{"formula": "Hg8 S6 Se1 Te1", "sg": "Pm, #6", "xc": "PET-OMat-S (machine-learned potential)", "volume per atom [Å³/atom]": 28.6}
{"formula": "GaAl4P2As3", "sg": "R3m", "xc": "r2SCAN+SOC", "volume per atom [Å³/atom]": 21.9}
{"formula": "zinc metasilicate", "sg": "R3c, #161", "xc": "rigid-ion Morse (force field)", "volume per atom [Å³/atom]": 8.9, "experiment": "ZnSiO3 (C2/c): volume = 11.05 Å³/atom (diffraction)"}
{"formula": "Hf4Ni4Si5Ge3", "sg": "Cm", "xc": "DFT (r2SCAN)", "volume per atom [Å³/atom]": 14.8}